GGA-PBEsol run on cubic Ga3AlP4 (#215) finished: ρ_calc = 3.702 g/cm3, average nearest-neighbour interatomic distance = 2.358 Å, lattice parameter a = 5.446 Å, ⟨d⟩ from the P site to its 4 NNs = 2.358 Å
GGA-PBEsol run on GaSb finished: Voigt–Reuss–Hill shear modulus = 30.79 GPa, Young's modulus E in the Hill approximation = 77.07 GPa, second-order elastic constant C11 = 80.89 GPa, second-order elastic constant C12 = 37.12 GPa, second-order elastic constant C44 = 38.70 GPa, Poisson's ratio (Voigt–Reuss–Hill average) = 0.252 [expt.: shear modulus 34.2 GPa (isotropic average of measured elastic constants), Young's modulus 88 GPa (zincblende, isotropic polycrystal average), C11 88.5 GPa (single crystal, 298 K, adiabatic), C12 40.26 GPa (zincblende, 298 K), C44 43.2 GPa (ZnS type, single crystal, adiabatic), Poisson's ratio 0.3 (sphalerite)]